Simulation summary

At the MACE-MPA-0 (machine-learned potential) level, Na3AuO [Pm-3m, No. 221] shows a volume of 20.5 Å³/atom.
According to DFT-PBEsol, PbCd2STe2 [P3m1, No. 156] has a volume of 32.5 Å³/atom.
At the DFT-PBEsol level, Ta3NbSb4O4 [P1, No. 1] shows a volume of 17.5 Å³/atom.
According to r²SCAN+D3(BJ)-ATM, ZnGa2SiO6 [P-3m1] has a volume of 10.6 Å³/atom.
According to DFT (LDA), CaTlSeCl [R3m, No. 160] has a volume of 27.6 Å³/atom.
At the r²SCAN+rVV10 level, GaSb3Se4Te2 [R3m, No. 160] shows a volume of 27.4 Å³/atom.
According to hybrid DFT (HSE06), MgHgZnSe3 [P3m1, No. 156] ((11-20) in-plane biaxial strain of -1%) has a volume of 26.0 Å³/atom.
At the SevenNet-0 (machine-learned potential) level, TaMoRu3Co3 [P4mm, No. 99] shows a volume of 13.3 Å³/atom.
According to rigid-ion Morse (force field), Ruddlesden–Popper Sr3Ti2O7 ((001) in-plane biaxial strain of +0.8%) has a volume of 13.2 Å³/atom. In the lab, unstrained Sr3Ti2O7 (I4/mmm) shows a volume of 12.92 Å³/atom (diffraction).
At the PET-MAD-S 1.6 (machine-learned potential) level, PdAl2 [Fm-3m, No. 225] shows a volume of 17.3 Å³/atom.
At the PET-OMat-S+D3(BJ) (machine-learned potential) level, tellurium disulfide (TeS2) [R-3m, No. 166] (uniaxial strain ε = +1.2% along [11-20]) shows a volume of 24.6 Å³/atom.
According to DFT (r2SCAN), AgCuO2 [Pmmm, No. 47] has a volume of 12.8 Å³/atom. In experiments on AgCuO2 (R-3m), the volume is 12.39 Å³/atom (diffraction).
At the AM05 level, Au2AgZn [P4/mmm, No. 123] shows a volume of 16.0 Å³/atom.
According to DFT (LDA), AlBNP [Pmm2, No. 25] ((010) in-plane biaxial strain of -3%) has a volume of 10.6 Å³/atom.
According to vdW-DF2, CdSiN2 [I-42d, No. 122] ((001) in-plane biaxial strain of -1.5%) has a volume of 12.5 Å³/atom.
According to SevenNet-l3i5 (machine-learned potential), Mg3CdZn2O6 [P3m1, No. 156] has a volume of 13.0 Å³/atom.
At the DFT-PBEsol level, scheelite-type YVO4 [I41/a] (-3% biaxial strain in the (100) plane) shows a volume of 11.3 Å³/atom. Measurements on unstrained YVO4 (I41/amd) find a volume of 13.28 Å³/atom (diffraction).
According to DFT-PBEsol, Ca2CdIn [P4/mmm] has a volume of 27.0 Å³/atom.
According to r²SCAN-L, LaZn2Al2 [I4/mmm, No. 139] has a volume of 19.6 Å³/atom. Experiment gives it a volume of 20.29 Å³/atom (diffraction).
According to hybrid DFT (HSE06), Mn2Fe3 [Fmmm, No. 69] (pressurized to 12 GPa) (remark: doubtful: the cell isn't fully relaxed) has a volume of 11.3 Å³/atom.
According to HISS, Cu2MgI4 [I-42m] has a volume of 33.3 Å³/atom.
According to DFT-PBEsol, Hf4In2CO [P-3m1] has a volume of 16.8 Å³/atom.
According to DFT-PBEsol, half-Heusler HfPtGe [F-43m, No. 216] (pressurized to 15 GPa) has a volume of 17.5 Å³/atom.
At the PET-OMat-S+D3(BJ) (machine-learned potential) level, Föppl-structure lithium peroxide ((11-20) in-plane biaxial strain of +2%) shows a volume of 8.1 Å³/atom. When unstrained LiO (P63/mmc) is measured, the volume is 8.37 Å³/atom (diffraction).